DFT results

Crystal  Space group  System  Method  Remark  Result  lab value
Ba3Sc2Cu2O5S2  I4/mmm  -2.25% uniaxial strain parallel to [001]  evGW@r2SCAN  -  calculated direct band gap 3.175 eV  unstrained Ba3Sc2Cu2O5S2 (I4/mmm): band gap 3.27 eV (powder, diffuse reflectance)
Pb3Sn3S2Se4  P-3m1  -  DFT (r2SCAN)  -  min. optical phonon freq. at Γ (imag. as negative) -38.76 cm⁻¹  -
Al3Zr  P4/mmm  -  DFT (LDA)  -  V/N 17.3 Å^3/atom  Al3Zr (I4/mmm): volume 17.26 Å³/atom (diffraction)
NaAgBr6  R-3  -  PET-MAD-S 1.6 (machine-learned potential)  doubtful: the cell is unstable against strain in DFT  elastic modulus C44 3.22 GPa; Poisson's ratio νH in the Hill approximation 0.422; polycrystalline longitudinal sound velocity 2.291 km s⁻¹; polycrystalline transverse sound velocity 0.843 km s⁻¹; θD from elastic constants 92.18 K  -